DFT results

crystal & symmetry & case & functional & V/N [Å³/atom] & experimental value \\
\hline
In6NP4As & P3m1 & at 0.5 GPa & r²SCAN+D4 & 24.0 & - \\
Ti-W compound Ti$_{2}$W & C2/m, No. 12 & - & vdW-DF3-opt2 & 16.3 & - \\
Ti4P5 & I4/m & - & r²SCAN & 16.7 & - \\
BaNiSnGe2 & I4mm & - & HSE & 21.9 & - \\
magnesium cadmium zinc sulfide Mg$_{2}$Cd$_{4}$ZnS$_{7}$ & R3m, No. 160 & - & r²SCAN & 23.7 & - \\
In6P4AsSb & P3m1 & - & HISS & 27.0 & - \\
ordered NbW$_{0.25}$Mo$_{0.75}$ & P4/mmm, No. 123 & - & N12 & 16.5 & - \\
ordered Ta$_{1.5}$Nb$_{0.5}$MoC$_{3}$ & P3m1, No. 156 & - & TPSS & 11.0 & - \\
silver copper iodide AgCu$_{2}$I$_{4}$ & I$\bar{4}$, No. 82 & - & PET-OMat-S (machine-learned potential) & 33.2 & - \\
cadmium antimonide CdSb$_{2}$ & Pna2$_{1}$, No. 33 & - & HSE & 36.0 & - \\
HfZr2SnO8 & P-42m & - & GGA-PBEsol & 11.1 & - \\
titanium niobium silicide TiNb$_{2}$Si$_{2}$ & P4/mbm, No. 127 & - & GGA-PBEsol & 15.3 & - \\
KIF$_{2}$ & P6$_{3}$/mmc, No. 194 & under biaxial strain of +1.5% in the (10$\bar{1}$0) plane & WC & 26.1 & - \\
ordered Si$_{0.5}$Ge$_{0.5}$ & Fmmm, No. 69 & 1 GPa & DFT-LDA & 21.9 & - \\
Pd-Sn compound PdSn$_{2}$ & Pnnm, No. 58 & - & DFT-LDA & 21.8 & PdSn2 (I41/acd): volume 21.37 Å³/atom (diffraction) \\
zinc-blende aluminum arsenide & - & +3% axial strain in the [110] direction & r²SCAN & 23.2 & unstrained AlAs (F-43m): volume 22.67 Å³/atom (diffraction) \\
Pt4S3Se5 & P3m1 & - & r²SCAN+D3(BJ) & 20.0 & - \\
rubidium barium antimonide RbBaSb & P6$_{3}$/mmc, No. 194 & - & GAM & 43.9 & - \\
NbPdGe & I4/mmm & - & MACE-MPA-0 (machine-learned potential) & 16.2 & - \\
strontium magnesium oxide SrMg$_{2}$O$_{3}$ & Immm, No. 71 & - & WC & 12.3 & - \\
Ti4AlC2Se & P-6m2 & - & AM05 & 13.3 & - \\
CaCdBi2S4Br2 & C2/m & - & MACE-MPA-0 (machine-learned potential) & 27.2 & - \\
aluminum germanide Al$_{3}$Ge & Pm$\bar{3}$m, No. 221 & - & vdW-DF2 & 18.8 & - \\
Na2LiAc3Sb3H3 & R32 & - & r²SCAN & 22.9 & - \\
Sr$_{3}$Ca$_{3}$Pt$_{3}$Ag$_{2}$Au & C2, No. 5 & under biaxial strain of +2.4% in the (100) plane & r²SCAN+SOC & 27.1 & - \\
zinc telluride & F$\bar{4}$3m, No. 216 & - & PET-OMat-S (machine-learned potential) & 29.5 & volume 28.22 Å³/atom (diffraction) \\
Ge2SnTe4 & C2/m & - & HSE & 30.1 & - \\
Al4P2AsSb & Amm2 & - & PET-OMAD-S (machine-learned potential) & 23.0 & - \\
Ca2HfSnO6 & C2/m & - & r²SCAN & 12.7 & - \\
Zr2TiGeO8 & Pmmm & - & r²SCAN & 11.5 & - \\
gallium aluminum phosphide Ga$_{2}$AlP$_{3}$ & I$\bar{4}$m2, No. 119 & - & WC & 20.6 & - \\
zirconium tantalum silicide Zr$_{5}$TaSi$_{4}$ & P4/m, No. 83 & - & vdW-DF3-opt1 & 17.9 & - \\